With r2SCAN meta-GGA, we obtain for a Sn-on-Si substitution (SnSi) in tetragonal WSi2 (space group I4/mmm, #139) (+2% equibiaxial strain parallel to (001), Sn doping level 5.56%) a DOS within ~0.4 eV of EF of 0.104 states/eV per atom. Calculations on the (110) surface of PtNiGeSi (space group Pmc21) (9.1 Å film) with PW91 yield a DOS within ~0.2 eV of EF of 0.371 states/eV per atom. Calculations on the Rh-Co compound RhCo (space group R-3m, #166) with DFT (PBEsol) yield a lattice parameter a of 2.608 Å, a unit cell dimension c of 12.53 Å, a calculated density of 10.93 g/cm3, an average nearest-neighbor distance of 2.574 Å and a minimum distance between any two atoms of 2.574 Å. Calculations on gamma TiAl with DFT (PBEsol) yield a DOS within ~0.4 eV of EF of 0.876 states/eV per atom. Calculations on the (110) facet of cubic ZnSe (8.0 Å thick) with DFT (PBEsol) yield a VBM depth below vacuum of 5.7 eV. In the lab, the (110) surface of ZnSe (F-43m) shows an ionisation energy of 6.82 eV ((110) face). With DFT (PBEsol), we obtain for Al substituting for Cd in CdSnSbBi (space group R3m) (14.3% Al) a DOS within ~0.4 eV of EF of 0.188 states/eV per atom. With r2SCAN meta-GGA, we obtain for the (100) surface of In3Ga2AlP6 (space group C2) (12.0 Å film) a VBM depth below vacuum of 5.6 eV. Calculations on In2Ga3AlAsP5 (space group P1, #1) with DFT (PBE) yield a reciprocal of the direction-averaged inverse hole effective mass of 0.182 mₑ and a ΔH_mix relative to In2Ga3AlAs6 (C2) and In2Ga3AlP6 (C2) of 4.304 meV per atom. Calculations on ordered Sn0.5Ge0.5Se2 (space group I-4, #82) with DFT (PBEsol) yield a mean atomic volume of 28 Å3/atom. With PET-OMat-S (machine-learned potential), we obtain for a Si-on-Al substitution (SiAl) in Co-Cu-Al compound CoCuAl2 (space group P4/mmm, #123) (1 out of 16) a ΔE_sub of 0.5 eV. With WC, we obtain for Ta2W4C3N3 (space group Cm, #8) a DOS within ~0.4 eV of EF of 0.179 states/eV per atom. With DFT-LDA, we obtain for Ge7C (space group P-43m, #215) a mean atomic volume of 19 Å3/atom. Calculations on HfMn3Fe3Si4Ge2 (space group P1, #1) with PET-OMat-S (machine-learned potential) (remark: not the ground state) yield a bulk modulus B0 of 155 GPa. Calculations on Nb4C3N (space group P-6m2, #187) with r2SCAN meta-GGA yield a DOS within ~0.4 eV of EF of 0.616 states/eV per atom. Calculations on the (100) facet of indium aluminum antimonide (In2AlSb3) (space group I-4m2, #119) (6.8 Å thick) with r2SCAN meta-GGA yield an average nearest-neighbor distance of 2.761 Å, a geometric slab thickness excluding atomic radii of 5.195 Å and a minimum distance between any two atoms of 2.666 Å. With PET-MAD-S 1.6 (machine-learned potential), we obtain for zinc-blende MgSe a mean atomic volume of 26 Å3/atom. With DFT-LDA, we obtain for an I-on-Te substitution (ITe) in MgZn3S3Te (space group P3m1, #156) (1 out of 4) a theoretical largest eigenvalue gap in the neighborhood of the Fermi level of 0.940 eV and a theoretical HOMO-LUMO gap of 0.000 eV. With DFT (PBEsol), we obtain for a neutral Cd antisite on the Li site (CdLi) (next to 8 Li) in Li-Cd compound Li3Cd (space group Fm-3m, #225) (Li-rich environment, 32 atoms per supercell) a formation energy E_f of 0.3 eV. With DFT (PBE), we obtain for ordered Si2.5Sn0.5C2 (space group P1, #1) a DOS within ~0.4 eV of EF of 0.090 states/eV per atom. Calculations on the (111) surface of YPb3 (space group Pm-3m) (8.5 Å film) with DFT-LDA (remark: doubtful: it includes the strain energy of another functional's geometry) yield a surface energy of 0.6 J/m^2. Calculations on a Cd-on-Al substitution (CdAl) in lithium aluminum silicide (LiAlSi) (space group P4/nmm, #129) (6.25% Cd-doped) with RPBE+D3 yield a DOS within ~0.4 eV of EF of 0.175 states/eV per atom. Calculations on TaMoS2Te2 (space group P-6m2, #187) with r2SCAN meta-GGA yield a DOS within ~0.4 eV of EF of 0.475 states/eV per atom. With DFT (PBE), we obtain for the (110) facet of ruthenium nickel silicide (RuNiSi2) (space group P4/mmm, #123) (8.2 Å thick) a DOS within ~0.2 eV of EF of 0.553 states/eV per atom. Calculations on lanthanum yttrium tantalum oxide (LaY5Ta2O14) (space group C2/m, #12) with MACE-MPA-0 (machine-learned potential) yield a formation energy from the elements of -3.6 eV per atom. Calculations on the (001) surface of C54 TiSi2 (space group Fddd) (6.4 Å film) with DFT (PBE) (remark: doubtful: it includes the strain energy of another functional's geometry) yield a surface energy of 1.9 J/m^2. Calculations on the (111) facet of Cu3Au-type VPt3 (9.0 Å thick) with r2SCAN meta-GGA yield a DOS within ~0.2 eV of EF of 1.038 states/eV per atom, a degree of spin polarisation around EF of 38.69 % and a largest single-site spin moment (m_max) of 1.780 Bohr magnetons. Calculations on the (110) surface of VNiSi (space group F-43m) (7.7 Å film) with DFT (PBEsol) yield a work function φ of 4.9 eV. With r2SCAN meta-GGA, we obtain for 2H-BaCoO3 (space group P6_3/mmc, #194) a mean atomic volume of 13 Å3/atom. Measurements on BaCoO3 (P-6m2) find a volume of 13.11 Å³/atom (diffraction). With DFT (PBEsol), we obtain for the (111) facet of Cu-Ru compound CuRu3 (space group Pm-3m, #221) (8.6 Å thick) a surface energy of 2.2 J/m^2. Calculations on ordered Ta0.75Nb0.25 (space group Fm-3m, #225) with DFT (PBEsol) yield a DOS within ~0.4 eV of EF of 1.298 states/eV per atom, a shear modulus (VRH average) of 61.30 GPa, a Young's modulus E in the Hill approximation of 167.0 GPa, a maximum phonon frequency at Γ (simulation cell) of 191.7 cm-1 and a mixing energy relative to Nb and Ta in the Im-3m structure of 1.530 meV per atom. Calculations on a neutral Ta vacancy in TaSi2 (space group P3212) (27-atom cell) with r2SCAN meta-GGA yield a mean radial shift ⟨Δr⟩ of the defect's first neighbours (negative if inward) of -0.075 Å and a maximum host-atom displacement of 0.173 Å. Calculations on the (010) surface of Ti3CrN4 (space group C2/m) (7.4 Å film) with DFT (PBEsol) yield a work function φ of 3.6 eV.